Task: estimate the DFT-HSE06 result for ordered Sc0.5In0.5N [P4/mmm, tetragonal].
Answer: computed smallest direct gap 2.255 eV

Q: What does revTPSS give for AlSiGeNbO8 [I-4m2, tetragonal]?
A: The computed smallest direct gap is 3.809 eV.

Q: What does PBE+D3(BJ) give for wurtzite ZnTe [P63mc]?
A: The volume is 28.2 Å³/atom.
When it is measured, the volume is 27.59 Å³/atom (diffraction).

Task: estimate the DFT (LDA) result for zinc-blende GaP [F-43m].
Answer: volume 19.6 Å³/atom
As measured, it has a volume of 20.24 Å³/atom (diffraction).

Task: estimate the DFT-PBE result for Sr2Hf7O16 [R-3, rhombohedral] (-1.5% biaxial strain parallel to (0001)).
Answer: volume 12.4 Å³/atom

Task: estimate the DFT-PBE result for rhombohedral LaFeO3 [R-3c] (-3% biaxial strain in the (0001) plane).
Answer: volume 11.9 Å³/atom
Experiment gives unstrained LaFeO3 (Pnma) a volume of 12.11 Å³/atom (diffraction).

Task: estimate the HSE06@PBE result for HfSnO4 [Cmmm, orthorhombic] (-2.4% [001] uniaxial strain).
Answer: computed smallest direct gap 4.285 eV

Q: What does r²SCAN+D3(BJ)-ATM give for In6PAs5 [P3m1, trigonal] (remark: doubtful: the gap is so narrow that the bands may be inverted)?
A: The hole mass (harmonic mean over directions) is 0.056 m_e.

Task: estimate the DFT-r2SCAN result for Cs4BiNbBr12 [R-3m].
Answer: computed band gap 0.41 eV

Task: estimate the DFT-PBEsol result for GaAlO3 [R3m, rhombohedral] (-1% biaxial strain parallel to (0001)).
Answer: electron effective mass 0.33 m_e

Q: What does revPBE give for Mg4TeSeS2 [Cm, monoclinic]?
A: The volume is 27.8 Å³/atom.

Task: estimate the PET-OMat-S (machine-learned potential) result for NbMo3 [Cmmm, orthorhombic] (+2% [010] uniaxial strain).
Answer: energy relative to the unstrained cell 4.419 meV/atom and uniaxial stress, positive in tension 4.320 GPa

Task: estimate the optB86b-vdW result for tantalum nitride [P63/mmc, hexagonal].
Answer: computed band gap 0.00 eV
Experiment gives TaN (ε, hexagonal, P-62m) a band gap of 0 eV (a metal, no gap).

Task: estimate the DFT-PBE result for HfAl [P-6m2] (+1% uniaxial strain along [1-100]).
Answer: computed band gap 0.00 eV

Q: What does DFT (LDA) give for KLiTaNbS6 [R3, rhombohedral]?
A: The computed smallest direct gap is 0.664 eV.

Task: estimate the DFT-PBEsol result for ZnMn2Te4 [Fd-3m, cubic] (+0.8% biaxial strain parallel to (110)).
Answer: magnetic moment 1.13 μB/atom